DFT results

[PBEsol] Cu2ZnHfS4 (I-42m): volume per atom = 19.2 Å^3/atom
[PBEsol] ordered Ba0.5Sr0.5ZnO2 (Pmn2_1): electron effective mass m* = 0.32 m₀
[MACE-MPA-0 (machine-learned potential)] RbK4CuO2Se (P4/mmm): second-order elastic constant C44 = 5.46 GPa, Poisson's ratio νH in the Hill approximation = 0.302, polycrystalline longitudinal elastic wave velocity vl = 3.650 km s⁻¹, transverse sound velocity vt of the polycrystalline aggregate = 1.944 km s⁻¹, Debye temperature from elastic constants = 211.4 K
[PBEsol] MgSc2Au (Fm-3m): DOS within ~0.2 eV of EF = 0.818 states/eV per atom, Fermi velocity averaged over the Fermi surface = 3.198 10⁵ m/s, arithmetic mean of the Voigt and Reuss shear moduli = 33.38 GPa, polycrystalline Young's modulus (Hill) = 88.26 GPa, second-order elastic constant C11 = 105.3 GPa, second-order elastic constant C12 = 71.30 GPa
[LDA] HfSnS4 (P3m1), +1.5% biaxial strain in the (0001) plane: computed min. direct gap = 1.601 eV
[GFN1-xTB (tight binding)] 3R-MoS2 (R3m), uniaxially strained by +2% along [1-100] (remark: doubtful: it relaxed to a cell whose proportions differ from the given one's by over 8%): frequency of the lowest Γ-point optical mode (negative values denote imaginary frequencies) = 233.0 cm⁻¹
[BEEF-vdW] TiSn2 (I4/mmm): ρ0λ within the basal plane = 9.320 10⁻¹⁶ Ω m², ρλ along the c-axis = 10.08 10⁻¹⁶ Ω m²
[PET-OMat-S (machine-learned potential)] Ba2MnTeO6 (Fm-3m) (remark: not the ground state): frequency of the lowest Γ-point optical mode (negative values denote imaginary frequencies) = 97.57 cm⁻¹
[WC] LiZn2ScSe4 (I-42m), at 1.5 GPa: computed Eg = 2.11 eV
[LDA] Hf2CoZnGe2 (P3m1): DOS within ~0.2 eV of EF = 0.541 states/eV per atom
[PBEsol] chalcopyrite MgSiP2, uniaxially strained by +1% along [110] (remark: without LO-TO splitting): highest phonon wavenumber at q = 0 (without LO–TO splitting) = 480 cm⁻¹
[PBEsol] tetragonal BaO2, shear strain of +2.4% between the [001] and [110] directions (remark: without LO-TO splitting): highest phonon wavenumber at q = 0 (without LO–TO splitting) = 917 cm⁻¹; vs expt.: unstrained BaO2 (I4/mmm): highest zone-centre phonon 843 cm⁻¹ (powder, Raman)
[PBEsol] RuCuGa2 (P4/mmm): DOS within ~0.2 eV of EF = 0.480 states/eV per atom, second-order elastic constant C11 = 269.8 GPa, second-order elastic constant C12 = 99.48 GPa, second-order elastic constant C13 = 152.3 GPa, second-order elastic constant C33 = 237.8 GPa, second-order elastic constant C44 = 89.59 GPa
[r²SCAN] NbMo5Pt2 (P-4m2): lattice constant a = 5.011 Å, length of lattice vector c = 5.027 Å, mass density = 12.67 g/cc, mean nearest-neighbour distance = 2.575 Å
[AFQMC] RbTlS (P3m1): energy of cohesion = 2.868 eV per atom
[r²SCAN] WPtCu (P-6m2): mass density = 17.39 g/cc, mean nearest-neighbour distance = 2.535 Å, lattice constant a = 4.292 Å, length of lattice vector c = 2.650 Å, avg. NN distance at the W site (14 neighbors) = 2.787 Å
[PBEsol] MnPtO3 (R-3): largest local spin magnetic moment μ_spin = 3.919 Bohr magnetons
[PBEsol] FePt2Ni (P4/mmm), -0.5% biaxial strain in the (001) plane: volume per atom = 13.1 Å^3/atom
[PET-OMat-S+D3(BJ) (machine-learned potential)] Ti2Ge5C7 (R3m): volume per atom = 12.3 Å^3/atom
[r²SCAN] ordered Mg0.6Zn0.4O (I4/mmm), shear strain of +3.6% between the [001] and [100] directions: mean phonon thermal conductivity κph at a temperature of 300 K = 13.36 W m-1 K-1, lattice thermal conductivity perpendicular to the c axis at 300 K = 14.65 W m-1 K-1, lattice thermal conductivity (κxx + κyy + κzz)/3 at 300 K with one isotope per element = 13.65 W m-1 K-1
[PBEsol] AgCuAl2Se4 (I-4): second-order elastic constant C13 = 58.02 GPa, second-order elastic constant C33 = 86.45 GPa, second-order elastic constant C44 = 30.87 GPa, Poisson's ratio νH in the Hill approximation = 0.345, polycrystalline longitudinal elastic wave velocity vl = 4.460 km s⁻¹, transverse sound velocity vt of the polycrystalline aggregate = 2.170 km s⁻¹
[PBEsol] SnZn4S5 (Imm2): frequency of the lowest Γ-point optical mode (negative values denote imaginary frequencies) = 22.34 cm⁻¹
[PBEsol] VAg3Cu2 (P4/mmm) (remark: not the ground state; doubtful): mass density = 9.720 g/cc, mean nearest-neighbour distance = 2.691 Å, lattice constant a = 2.691 Å, length of lattice vector c = 11.84 Å, avg. NN distance at the Ag site (12 neighbors) = 2.724 Å
[PBEsol] rosiaite-type CaSb2O6, (0001) in-plane biaxial strain of -1.5%: lattice constant a = 5.198 Å, length of lattice vector c = 5.099 Å, mass density = 5.283 g/cc, mean nearest-neighbour distance = 2.040 Å, minimum distance from Sb to its nearest neighbors = 1.997 Å, longest Sb–neighbour distance in the first coordination sphere = 1.997 Å; vs expt.: unstrained CaSb2O6 (P-31m): a = 5.24, c = 5.022 Å (294 K, diffraction)
[MACE-MPA-0 (machine-learned potential)] Co2C (Pnnm), +2.4% uniaxial deformation along [100], cell otherwise fixed: ΔE vs. the undeformed cell = 4.086 meV/atom, uniaxial stress (tension positive) = 5.855 GPa
[PET-OMAD-S (machine-learned potential)] TaAu (P4/nmm): volume per atom = 17.2 Å^3/atom
[optB86b-vdW] Li2Mg2AlGaO6 (C2) (remark: doubtful): directional harmonic mean hole mass ⟨1/mh*⟩⁻¹ = 1.249 m₀
[SevenNet-l3i5+D3(BJ) (machine-learned potential)] CdGa2GeO6 (P-3m1): frequency of the lowest Γ-point optical mode (negative values denote imaginary frequencies) = 41.14 cm⁻¹
[PBEsol] Ag2TiS3 (Cmc21): E_form = -0.65 eV per atom
[r2SCAN+D3(BJ)] 1T-TaSe2 (P-3m1), -1.6% uniaxial strain along [11-20] (remark: without LO-TO splitting): highest phonon wavenumber at q = 0 (without LO–TO splitting) = 272 cm⁻¹
[r²SCAN] MnCo2Pd (P4mm), external pressure of 9 GPa: net magnetization = 1.93 Bohr magnetons per atom
[rSCAN] PTeSe (C2/m) (remark: doubtful: it includes the strain energy of another functional's geometry): E_form = 0.12 eV per atom